Computed values

wurtzite boron nitride, uniaxial strain ∥ [0001]: +3%, transverse dimensions constant; PBEsol+D3(BJ); static dielectric constant: 7.0; vs measured: unstrained BN (phase not stated): static permittivity 7.1 (298 K, from infrared measurement)
tetragonal barium titanate, applied [110]–[001] shear of +3.6%; DFT (PBEsol); static dielectric constant: 53.9; vs measured: unstrained BaTiO3 (perovskite, P4mm): static permittivity 1700 (ceramic)
NaH (Fm-3m), +2% biaxial strain in the (001) plane; DFT (PBE); static dielectric constant: 11.4
willemite-II silicon nitride (I-43d), -0.5% (001) biaxial strain; DFT (PBEsol); static dielectric constant: 9.6; vs measured: unstrained Si3N4 (amorphous): static permittivity 7 (low-frequency)
gallium nitride, constrained to the AlN lattice; DFT-LDA; static dielectric constant: 9.0; vs measured: unstrained GaN (wurtzite, P63mc): static permittivity 8.9 (298 K)
lutetium fluoride (P-3m1), at a pressure of 4 GPa; DFT (PBEsol); static dielectric constant: 9.4; vs measured: LuF3 (Pnma) at ambient pressure: static permittivity 9.093 (along a, 295 K, polarized infrared reflectance)
Sc<sub>2</sub>InGaO<sub>6</sub> (P-3m1), -2% (0001) biaxial strain; DFT (PBEsol); static dielectric constant: 29.9
LiCdPO<sub>4</sub> (I-4); DFT (PBE); static dielectric constant: 6.4